Simulation summary

Crystal & Space group & System & measured & Method & Result \\
\hline
GeSe & - & sheet & - & PET-OMAD-S (machine-learned potential) & lowest optical phonon at the zone centre (negative if imaginary) 72.79 cm⁻¹ \\
spinel Ge$_3$N$_4$ & - & - & refractive index = 2.4 (Brillouin scattering combined with laser ultrasonics) & GGA-PBE & lowest optical phonon at the zone centre (negative if imaginary) 142.7 cm⁻¹; mean electronic relative permittivity 7.079; long-wavelength refractive index (mean over directions) 2.661; birefringence (extraordinary less ordinary index) 0.000 \\
InSb-I & - & -1.5% biaxial strain in the (001) plane & - & PET-OMat-S (machine-learned potential) & lowest optical phonon at the zone centre (negative if imaginary) 162.1 cm⁻¹ \\
tetragonal W$_2$MgCaO$_8$ & I-4, tetragonal & - & - & PET-OMAD-S (machine-learned potential) & lowest optical phonon at the zone centre (negative if imaginary) 72.60 cm⁻¹ \\
trigonal Cs3Sb2Br9 & P-3m1 & +1% uniaxial strain along [1-100] & - & MACE-MPA-0+D3(BJ) (machine-learned potential) & lowest optical phonon at the zone centre (negative if imaginary) 18.04 cm⁻¹ \\
rhombohedral LaKNBr & R3m, rhombohedral & - & - & GGA-PBEsol & lowest optical phonon at the zone centre (negative if imaginary) 71.14 cm⁻¹; mean electronic relative permittivity 4.919; long-wavelength refractive index (mean over directions) 2.218; birefringence (extraordinary less ordinary index) -0.320 \\
Na2AgI3 & P-3m1 & - & - & MACE-MPA-0 (machine-learned potential) & lowest optical phonon at the zone centre (negative if imaginary) 31.17 cm⁻¹ \\
monoclinic ordered Hg$_{0.25}$Zn$_{0.75}$S & Pm, monoclinic & +2% biaxial strain in the (010) plane & - & GGA-PBEsol & lowest optical phonon at the zone centre (negative if imaginary) 34.07 cm⁻¹ \\